Simulation summary

hexagonal TaWMo₂Co₁₂ (space group P-6m2), -1% equibiaxial strain in (0001) | MACE-MPA-0 (machine-learned potential) | atomic volume: 11.5 Å^3/atom
Ga5Al3Te3Se5 (space group P3m1), at 2 GPa | SevenNet-l3i5+D3(BJ) (machine-learned potential) | atomic volume: 25.5 Å^3/atom
hcp elemental lithium (space group P6₃/mmc) | MACE-MPA-0 (machine-learned potential) | atomic volume: 20.0 Å^3/atom [experiment: volume = 21.34 Å³/atom (78 K, diffraction)]
La3RhIn3Sn2 (space group P-62m) | PET-MAD-S 1.6 (machine-learned potential) | atomic volume: 27.0 Å^3/atom
orthorhombic GeSc₂S₂Te₂ (space group Pmm2), at 0.5 GPa | HSE06 | atomic volume: 24.9 Å^3/atom
tetragonal MoMn₃Pd₁₂ (space group P4/mmm), at 3 GPa | PET-OMat-S (machine-learned potential) | atomic volume: 14.8 Å^3/atom
orthorhombic NaTlAu₂I₄ (space group I222) | HSE06 | atomic volume: 39.9 Å^3/atom
monoclinic Sr₃Mg₂P₄ (space group C2/m), -1% equibiaxial strain in (100) | PET-OMat-S (machine-learned potential) | atomic volume: 24.3 Å^3/atom
monoclinic MgGeTl₂In₂O₈ (space group Cm) | HSE06 | atomic volume: 14.5 Å^3/atom
Zr3W (space group Immm) | PET-OMat-S (machine-learned potential) | atomic volume: 21.1 Å^3/atom
Mn3S2Se (space group P63mc) | r2SCAN | atomic volume: 23.6 Å^3/atom
orthorhombic VFe₂Pd₆ (space group Fmmm), -1% uniaxial deformation along [001] | PBEsol (remark: doubtful) | atomic volume: 13.7 Å^3/atom
ZrNb3Mo3Al (space group R3) | PBEsol | atomic volume: 16.8 Å^3/atom
orthorhombic LaFeSe₃ (space group Pnma), spins antiparallel between neighbouring (010) planes | PBEsol | atomic volume: 21.5 Å^3/atom
In3PbBi (space group P21/m) | HSE06 | atomic volume: 29.3 Å^3/atom
Co2WAl3 (space group P-4m2) | SCAN+rVV10 | atomic volume: 14.6 Å^3/atom
rhombohedral In₃Ga₄P₆As (space group R3m), +3% equibiaxial strain in (0001) | PBEsol | atomic volume: 23.7 Å^3/atom
trigonal VRu₂MoN₄ (space group P3m1) | PET-OMat-S (machine-learned potential) | atomic volume: 9.9 Å^3/atom
monoclinic HgSbSe₂I (space group C2/m) | PBEsol | atomic volume: 28.8 Å^3/atom
MnPdSb4 (space group P2/m), spins 90° spiral | PBEsol | atomic volume: 21.4 Å^3/atom
monoclinic KC₂N₂I (space group C2/m), +1% uniaxial deformation along [010] | mBEEF (remark: doubtful: differences from other cells or methods may come from unequal k-meshes, smearings or other settings) | atomic volume: 26.0 Å^3/atom
trigonal Cd₂Mg₆S₅Te₃ (space group P3m1), +0.5% equibiaxial strain in (0001) | SevenNet-0 (machine-learned potential) | atomic volume: 27.8 Å^3/atom
MnFeSn2 (space group P4/mmm) | PBEsol (remark: not the ground state) | atomic volume: 15.8 Å^3/atom
tetragonal SrMnSb₂ (space group P4/nmm) | PBEsol | atomic volume: 26.3 Å^3/atom
monoclinic CsIBr (space group Cm) | MACE-MPA-0 (machine-learned potential) | atomic volume: 55.2 Å^3/atom
monoclinic lead metastannate (space group C2/m), at 6 GPa | PBEsol | atomic volume: 14.1 Å^3/atom [experiment: PbSnO3 (Fd-3m) at ambient pressure: volume = 15.39 Å³/atom (diffraction)]
wurtzite indium monoarsenide (space group P6₃mc) | SCAN | atomic volume: 28.1 Å^3/atom [experiment: InAs (F-43m): volume = 27.79 Å³/atom (diffraction)]
TiTaRe3 (space group Fmm2), at 20 GPa | PET-OMat-S (machine-learned potential) | atomic volume: 14.7 Å^3/atom
orthorhombic Ni₆GaAl₅ (space group Cmmm) | r2SCAN | atomic volume: 11.8 Å^3/atom
Li2AlGaTe4 (space group Pc) | PBEsol | atomic volume: 29.6 Å^3/atom
cubic ordered GaAs₀.₇₅P₀.₂₅ (space group P-43m) | PBEsol | atomic volume: 22.0 Å^3/atom
monoclinic SrPb₂SnTe₃S (space group Pm), +2% uniaxial deformation along [100] | PBEsol | atomic volume: 32.4 Å^3/atom